Within LDA, Cs1 H2 K1 in #123 is found to have a volume of 25.0 Å³ per atom.

N1 Na1 O1 Si1 in #160 was studied in GGA-PBE, where its volume equals 17.3 Å³ per atom.

Within HSE03, zinc-blende AlAs in F-43m is found to have a calculated minimum direct band gap of 2.659 eV. Experiment gives it a smallest direct gap of 3.13 eV (Γ point).

Within PET-OMAD-S (machine-learned potential), Ag1 Cd1 in #221 is found to have a volume of 18.1 Å³ per atom. In the lab, it shows a volume of 18.46 Å³/atom (diffraction).

Within PET-MAD-S 1.6 (machine-learned potential), Al2 Ga1 N4 P1 in #121 (remark: doubtful: it relaxed to a cell whose proportions differ from the given one's by over 8%) is found to have an elastic stiffness constant C11 of 259.5 GPa, an elastic stiffness constant C12 of 129.6 GPa, an elastic stiffness constant C13 of 173.7 GPa, an elastic stiffness constant C33 of 261.4 GPa and an elastic stiffness constant C44 of -252.8 GPa.

Within GGA-PBEsol, D03 Cu3Al is found to have a DOS within ~0.2 eV of E_F of 0.269 states/eV per atom, a mean Fermi velocity ⟨v_F⟩ of 11.67 10⁵ m/s, an unscreened plasma energy averaged over polarisation directions of 9.143 eV and a product of resistivity and electron mean free path, averaged over directions of 7.052 10⁻¹⁶ Ω m².

Within r²SCAN, B1 zinc oxide (P = 6 GPa) is found to have a directional harmonic mean hole mass ⟨1/m_h*⟩⁻¹ of 0.771 m₀. Experiment gives ZnO (wurtzite, P63mc) at ambient pressure a hole mass of 0.59 m_e (single value).

Within LDA, Cl1 F3 Na4 in #221 (remark: doubtful: it includes the strain energy of another functional's geometry) is found to have a NaCl–NaF mixing energy (Fm-3m endmembers as reference) of 137.7 meV per atom.

Pt2 S1 Te1 in #69 was studied in LDA (remark: doubtful: it relaxed to a cell whose proportions differ from the given one's by over 8%), where its DOS within ~0.4 eV of E_F equals 0.419 states/eV per atom and its PtS–PtTe mixing energy (P42/mmc endmembers as reference) equals 114.7 meV per atom.

beta-copper(I) iodide in #186 was studied in r²SCAN0, where its calculated minimum direct band gap equals 3.804 eV. When CuI (F-43m) is measured, the band gap is 3.0 eV.

Ge1 In2 Mg1 N4 in #82 was studied in GGA-PBEsol, where its D_calc equals 5.885 g/cc, its ⟨d_NN⟩ equals 1.974 Å, its unit-cell parameter a equals 4.756 Å, its unit-cell edge length c equals 9.547 Å and its mean bond length between the In site and its 4 nearest neighbours equals 2.159 Å.

Within rev-vdW-DF2, C1 In1 Sc3 in #221 (using the Ti3InC cell parameters) is found to have a polycrystalline longitudinal sound velocity of 8.232 km/s, a speed of sound (shear waves, polycrystal) of 4.791 km/s and a Debye temperature from elastic wave velocities of 639.2 K.